When AgInFe4O8 (F-43m) is calculated with LDA (remark: not the ground state; doubtful), the net magnetic moment μ is 1.1 μB/atom.

When LiReSbBi (I4/mmm, tetragonal) is calculated with r²SCAN (remark: doubtful), the net magnetic moment μ is 0.1 μB/atom.

When Cu2CoPtAl4 (Cmmm, orthorhombic) (biaxial ε_∥ = +2%, (100) plane) is calculated with LDA, the net magnetic moment μ is 0.0 μB/atom.

When Mn2CoNiSb2 (R3m, rhombohedral) (at p = 12 GPa) is calculated with GGA-PBE, the net magnetic moment μ is 1.2 μB/atom.

We ran SCAN on C14 Be2Fe (P63/mmc, hexagonal) and found that its net magnetic moment μ is 0.7 μB/atom. Experiment gives Be2Fe (P63/mmc) a net moment of 0.647 μB/atom (at 5 K, by magnetisation measurements).

When Fe2PtNi5 (P4/mmm, tetragonal) (uniaxial strain ∥ [001]: +1%) is calculated with GGA-PBEsol, the net magnetic moment μ is 1.2 μB/atom.

We ran r²SCAN on MgCr2Si2O8 (P-3c1) and found that its net magnetic moment μ is 0.5 μB/atom.

We ran r²SCAN on Fe4CoPt5 (P4/mmm) and found that its net magnetic moment μ is 1.6 μB/atom.

When YFO (Pm-3m, cubic) is calculated with GGA-PBEsol, the net magnetic moment μ is 0.5 μB/atom.

When MnRhCd2 (Fm-3m, cubic) (at p = 3 GPa) is calculated with GGA-PBE, the net magnetic moment μ is 0.9 μB/atom.

We ran PBE+U on MnWO5 (P4/n, tetragonal) and found that its net magnetic moment μ is 0.4 μB/atom.

When Pd2MnPt3Ni2 (Cmmm) is calculated with GGA-PBEsol, the net magnetic moment μ is 0.7 μB/atom.

When europium disilicide (P4132, cubic) is calculated with HSE06, the net magnetic moment μ is 2.3 μB/atom.

When Co3NiCu (R3m, rhombohedral) (+1.6% strain along [0001], no Poisson relaxation) is calculated with GGA-PBEsol, the net magnetic moment μ is 1.1 μB/atom.

When YCo3 (R-3m, rhombohedral) is calculated with GGA-PBEsol, the net magnetic moment μ is 0.8 μB/atom. In the lab, it shows a net moment of 0.45 μB/atom (by vibrating-sample magnetometry, on a powder).

We ran LDA on CoAuRuAl (Pmmm, orthorhombic) (at p = 9 GPa) and found that its net magnetic moment μ is 0.5 μB/atom.